Computed values

MnPt8 in I4/mmm; GGA-PBEsol; cell volume per atom 15 Å³ per atom
HfTaGaC in P-3m1, #164; GGA-PBEsol; lowest zone-center optical phonon frequency (negative if imaginary) 58.29 1/cm
Pt6CuSb in Fm-3m, #225; r²SCAN; lattice parameter a 7.915 Å; crystallographic density D_x 18.16 g/cm^3; average nearest-neighbor distance ⟨d_NN⟩ 2.798 Å
NaLiAgAs in F-43m; GGA-PBEsol; VRH shear modulus G 21.97 GPa; VRH-averaged elastic modulus E 57.72 GPa; second-order elastic constant C11 68.08 GPa; second-order elastic constant C12 43.37 GPa; second-order elastic constant C44 32.28 GPa; Poisson's ratio ν_H in the Hill approximation 0.314
MgCd4ZnO6 in Pm, #6; r²SCAN; ΔE_f -1.4 eV per atom
HgCu in P-6m2, #187; sX-LDA (remark: doubtful); ⟨v_F⟩ 14.59 10⁵ m/s
Mn3Pb in Fm-3m, #225; r2SCAN+rVV10 (remark: not the ground state); D(E) averaged from about 0.2 eV below to about 0.2 eV above E_F 0.881 states/eV per atom; ⟨v_F⟩ 3.210 10⁵ m/s; spin polarization near E_F -69.01 %; maximum atom-resolved spin moment 4.080 Bohr magnetons
Zr3Se4Te2 in P-3m1, #164, at the lattice parameters of Sn3Se4Te2; HISS; calculated minimum direct band gap 1.019 eV
BSiPN4 in R3; HSE; calculated bandgap 5.7 eV
YCu4Zn2 in I4/mmm, #139; r2SCAN+SOC; ΔE_f -0.2 eV per atom
MnBi2 in Pnnm, #58; optB86b-vdW (remark: not the ground state); D(E) averaged from about 0.2 eV below to about 0.2 eV above E_F 0.903 states/eV per atom; spin polarization near E_F -43.75 %; maximum atom-resolved spin moment 2.853 Bohr magnetons
La2ScRhZn2 in I4/mmm; PET-MAD-S 1.6 (machine-learned potential); ΔE_f -0.5 eV per atom
Zn3TeS2 in I2_12_12_1, #24, ε_biax = +3% in the (001) plane, all other strains zero; r²SCAN (remark: without LO-TO splitting); ω_max(Γ) 293 1/cm
CsRbTl2Hg2S4 in P2, #3; HSE; largest normal-mode wavenumber at the simulation cell's Brillouin-zone center 364.1 1/cm
2H-WSe2 in P63/mmc; optB88-vdW; cell volume per atom 21 Å³ per atom; vs measured: volume = 20.15 Å³/atom (diffraction)
LaPdZnGa2 in I-4m2, #119; r²SCAN; crystallographic density D_x 7.626 g/cm^3; average nearest-neighbor distance ⟨d_NN⟩ 2.693 Å; lattice parameter a 4.376 Å; lattice parameter c 10.24 Å; average distance from the Pd site to its 4 nearest neighbors 2.546 Å
Y2Zr3Zn2 in R3m, #160; HISS (remark: doubtful: the average over energy may be far from the value at the Fermi level itself, and can even change the other way); D(E) averaged from about 0.2 eV below to about 0.2 eV above E_F 0.340 states/eV per atom
CdIn2HfO6 in R3, #146, at the lattice parameters of CdIn2GeO6; GGA-PBEsol; calculated bandgap 2.1 eV
In6N5As in P31m, #157; HSE; calculated minimum direct band gap 0.378 eV
ordered Mg0.5Hg0.5S in Pmc2_1, #26; GLLB-SC; directional harmonic mean hole mass ⟨1/m_h*⟩⁻¹ 0.675 m0
NbAu in Pmma; LDA; calculated bandgap 0.0 eV
Sn3Mg3Se5Te in P3m1, #156; HSE; calculated bandgap 1.2 eV
Cd3HgSTe3 in P3m1, #156; HSE; calculated minimum direct band gap 0.640 eV
zinc-blende BeS in F-43m, #216, (111) biaxial strain, ε = -1%; GAM; strain energy 2.284 meV per atom; average in-plane stress (σ_xx + σ_yy)/2 (tensile > 0) -2.231 GPa
YSc4InN6 in P-3m1, #164; r²SCAN; electron band mass 0.37 m0
HfFeS2 in P-31m, #162; HSE (remark: not the ground state); cell volume per atom 17 Å³ per atom
Fe2Co in P-3m1, -3% biaxial strain in the (0001) plane; PBEsol+SOC; D(E) averaged from about 0.2 eV below to about 0.2 eV above E_F 0.516 states/eV per atom; maximum atom-resolved spin moment 2.652 Bohr magnetons; largest orbital moment magnitude on any atom 0.071 Bohr magnetons
SiCl3 in R-3, #148, under 2 GPa pressure; LDA (remark: without LO-TO splitting); ω_max(Γ) 638 1/cm
CrW2 in C2/m, #12; GGA-PBEsol; cell volume per atom 14 Å³ per atom
Y3PdZn2 in P4/mmm, #123; GGA-PBEsol (remark: without LO-TO splitting); ω_max(Γ) 175 1/cm
InHBr in C2/m; WC; cell volume per atom 30 Å³ per atom
MgPtH4 in Immm, #71; SevenNet-0 (machine-learned potential) (remark: doubtful: it relaxed to a cell whose proportions differ from the given one's by over 8%; without LO-TO splitting); ω_max(Γ) 2378 1/cm